Simulation summary

With GGA-PBE, we obtain for L12 PdAu3 (Pm-3m, no. 221) a mean atomic volume of 17.2 Å^3/atom.
With rVV10, we obtain for TiGaCl6 (R3) a mean atomic volume of 23.9 Å^3/atom.
With PET-OMat-S (machine-learned potential), we obtain for monoclinic Cd6Te3S2Se (Cm, no. 8) a mean atomic volume of 31.6 Å^3/atom.
With r2SCAN meta-GGA, we obtain for HfGeSn2O8 (I-4m2) a mean atomic volume of 12.3 Å^3/atom.
With GGA-PBEsol, we obtain for β-CsCrCl3 (remark: not the ground state) a mean atomic volume of 27.0 Å^3/atom. In experiments on CsCrCl3 (P63mc), the volume is 28.38 Å³/atom (diffraction).
Calculations on PdAsSe (P213) with PET-MAD-S 1.6 (machine-learned potential) yield a mean atomic volume of 19.4 Å^3/atom. Experiment gives PdAsSe (P213) a volume of 18.87 Å³/atom (diffraction).
Calculations on Bi4S3Se3 (C2/m) with MACE-MPA-0+D3(BJ) (machine-learned potential) yield a mean atomic volume of 27.0 Å^3/atom.
With GGA-PBE, we obtain for orthorhombic NiPdSi (Amm2, no. 38) a mean atomic volume of 13.1 Å^3/atom.
With EAM (force field), we obtain for orthorhombic TiTaWMo (Cmm2, no. 35) a mean atomic volume of 16.7 Å^3/atom.
With WC, we obtain for GaAlAsP (Pmc21) a mean atomic volume of 21.9 Å^3/atom.
With GGA-PBE, we obtain for monoclinic TiIrSi2 (P21/m, no. 11) a mean atomic volume of 14.4 Å^3/atom.
Calculations on chalcopyrite CuGaSe2 (I-42d, no. 122) with MACE-MPA-0 (machine-learned potential) yield a mean atomic volume of 22.7 Å^3/atom. When it is measured, the volume is 21.76 Å³/atom (293 K, diffraction).
With GGA-PBEsol, we obtain for orthorhombic In2BrI (Amm2, no. 38) a mean atomic volume of 32.3 Å^3/atom.
Calculations on Y2SiGeO7 (Cm) with GGA-PBEsol yield a mean atomic volume of 13.5 Å^3/atom.
With GGA-PBEsol, we obtain for triclinic HfZrV2S8 (P1, no. 1) a mean atomic volume of 17.4 Å^3/atom.
With GGA-PBE, we obtain for trigonal CuInSSe (P3m1, no. 156) a mean atomic volume of 23.9 Å^3/atom.
With PET-MAD-S 1.6 (machine-learned potential), we obtain for orthorhombic MgInAl2Si2 (Pmn21, no. 31) a mean atomic volume of 18.7 Å^3/atom.
With GGA-PBEsol, we obtain for tetragonal In3As2Sb (I-4m2, no. 119) a mean atomic volume of 30.1 Å^3/atom.
With PBE+D3(BJ), we obtain for 3R-TaS2 (R3m) a mean atomic volume of 18.7 Å^3/atom. Measurements on TaS2 (Fmm2) find a volume of 35.06 Å³/atom (diffraction).
Calculations on Na2SO4-V with r2SCAN meta-GGA yield a mean atomic volume of 12.5 Å^3/atom. Measurements on it find a volume of 12.67 Å³/atom (diffraction).
With GGA-PBE, we obtain for chalcopyrite LiGaTe2 (I-42d, no. 122) a mean atomic volume of 30.8 Å^3/atom.
With GGA-PBEsol, we obtain for α-NaVO3 (C2/c, no. 15) a mean atomic volume of 14.1 Å^3/atom. When NaVO3 (Cc) is measured, the volume is 13.74 Å³/atom (diffraction).
Calculations on triclinic Sn2SiGeO8 (P1, no. 1) with SevenNet-0 (machine-learned potential) yield a mean atomic volume of 20.2 Å^3/atom.
With PET-MAD-S 1.6 (machine-learned potential), we obtain for orthorhombic AuAg9InBi (Amm2, no. 38) a mean atomic volume of 18.8 Å^3/atom.